Simulation summary

GaMg3O (Pm-3m) by AM05 (remark: without LO-TO splitting) → maximum zone-center phonon frequency (no LO-TO splitting) 385 1/cm
Ru2Sc3Zn (P4/mmm) by AM05 → electronic density of states near the Fermi level (within about 0.2 eV) 0.632 states/eV per atom
Ag3PS4 (Pmn21) by r2SCAN+D4 → volume per atom 21.0 Å3/atom; vs observed: volume = 21.32 Å³/atom (diffraction)
Mn2RhB2 (Cmmm) by r2SCAN meta-GGA → volume per atom 10.0 Å3/atom